{"compound": "Lu", "space_group": "P63/mmc, hexagonal", "system": "uniaxial strain ε = -1% along [0001]", "experiment": "unstrained Lu (hexagonal, P63/mmc): density = 9.84 g/cm³ (298 K); unstrained Lu (α, hP2, P63/mmc): a = 3.505, c = 5.549 Å (298 K)", "method": "GGA-PBEsol", "a [angstrom]": 3.449, "unit cell dimension c [angstrom]": 5.295, "ρ [g/cc]": 10.65, "mean NN distance [angstrom]": 3.313, "shortest Lu nearest-neighbour distance [angstrom]": 3.313, "largest Lu–ligand distance in the first coordination shell [angstrom]": 3.449}
{"compound": "2H-Si", "system": "external pressure of 2 GPa", "experiment": "Si (amorphous) at ambient pressure: density = 2.3 g/cm³ (298 K); Si (δ-Si, α-La type, P63/mmc) at ambient pressure: a = 3.8, c = 6.28 Å (decompressed from β-Si)", "method": "GGA-PBEsol", "a [angstrom]": 3.800, "unit cell dimension c [angstrom]": 6.283, "ρ [g/cc]": 2.374, "mean NN distance [angstrom]": 2.333, "shortest Si nearest-neighbour distance [angstrom]": 2.333, "largest Si–ligand distance in the first coordination shell [angstrom]": 2.349}
{"compound": "hexagonal CdTe", "experiment": "CdTe (F-43m): volume = 34.01 Å³/atom (diffraction)", "method": "PET-OMAD-S (machine-learned potential)", "cell volume per atom [Å³/atom]": 34.3}
{"compound": "C54 Si2Ti", "space_group": "Fddd, orthorhombic", "system": "(001) biaxial strain, ε∥ = +2%, ε⊥ = 0", "method": "GGA-PBEsol", "mean NN distance [angstrom]": 2.538, "shortest Si nearest-neighbour distance [angstrom]": 2.532, "largest Si–ligand distance in the first coordination shell [angstrom]": 2.820}